{"compound": "Li2Ga2Te3Se", "space_group": "Fmm2, #42", "method": "DFT-PBEsol", "transverse acoustic velocity v_T in polycrystalline form [km s⁻¹]": 1.672, "Θ_D (elastic) [K]": 185.1}
{"compound": "(11-20) CSi3 surface", "space_group": "P3m1, #156", "system": "5.1-Å-thick slab", "method": "DFT-PBE", "surface formation energy [J m⁻²]": 0.90}
{"compound": "(100) Ag2CuAl surface", "space_group": "I-4m2, #119", "system": "7.7-Å-thick slab", "method": "DFT-PBE", "density of electronic states g(E) within roughly 0.2 eV on either side of the Fermi level [states/eV per atom]": 0.407}
{"compound": "PdNi3Si4", "space_group": "P21/m", "system": "(010) surface, 3.4 Å film", "method": "DFT-r2SCAN", "remark": "doubtful: it includes the strain energy of another functional's geometry", "surface formation energy [J m⁻²]": 1.68}
{"compound": "W4SeS7", "system": "neutral S vacancy (site 3 of 3) in a sheet, 36-atom cell, from the pure elements", "method": "DFT (LDA)", "remark": "doubtful: it includes the strain energy of another functional's geometry", "formation energy E_f [eV]": 3.41}
{"compound": "(11-20) Zn2SSe surface", "space_group": "P3m1, #156", "system": "3.8-Å-thick slab", "method": "BLYP+D3", "ionization energy [eV]": 5.78}
{"compound": "PbCdTe2", "space_group": "P1", "system": "neutral Cd-on-Te antisite (site 1 of 6), 24-atom cell", "method": "DFT-PBE", "computed HOMO-LUMO gap [eV]": 0.000}
{"compound": "(001) B20 CoSi surface", "space_group": "P2_13, #198", "system": "8.8-Å-thick slab", "method": "PET-OMat-S (machine-learned potential)", "surface formation energy [J m⁻²]": 1.90}
{"compound": "SnSi4C5", "space_group": "P3m1, #156", "system": "substitutional B on the Si site (B_Si) (site 3 of 4), substituted fraction x = 1/12", "method": "DFT-PBE", "remark": "doubtful: it includes the strain energy of another functional's geometry", "substitution energy E_sub [eV]": 2.47}
{"compound": "InAlN2", "space_group": "P3m1, #156", "system": "neutral interstitial N (N_i), pure-element reservoirs, 36-atom supercell", "method": "WC", "remark": "doubtful: it includes the strain energy of another functional's geometry", "formation energy E_f [eV]": 2.73}
{"compound": "In2CO", "space_group": "R3m, #160", "method": "WC", "density of electronic states g(E) within roughly 0.2 eV on either side of the Fermi level [states/eV per atom]": 0.209}
{"compound": "WSiC2", "space_group": "P3m1, #156", "method": "DFT-PBEsol", "remark": "without LO-TO splitting", "highest optical phonon frequency at Γ [cm^-1]": 780}
{"compound": "KCO2", "space_group": "Pbam, #55", "method": "DFT-PBE", "formation enthalpy [eV/atom]": -1.60, "expt.": "formation enthalpy -1347 kJ/mol for K2C2O4, or -1.745 eV/atom (powder, 298.15 K, solution calorimetry)"}
{"compound": "PdNiSi2", "space_group": "P21/m", "method": "DFT (LDA)", "density of electronic states g(E) within roughly 0.4 eV on either side of the Fermi level [states/eV per atom]": 0.321}
{"compound": "(110) BaWO4 surface", "space_group": "I4_1/amd, #141", "system": "11.3-Å-thick slab", "method": "DFT-r2SCAN", "surface formation energy [J m⁻²]": 0.44}
{"compound": "Sn4S7Se", "space_group": "Cm, #8", "system": "freestanding sheet, thickness 1 layer", "method": "PBE+D3", "remark": "doubtful: it includes the strain energy of another functional's geometry", "formation enthalpy [eV/atom]": -0.32}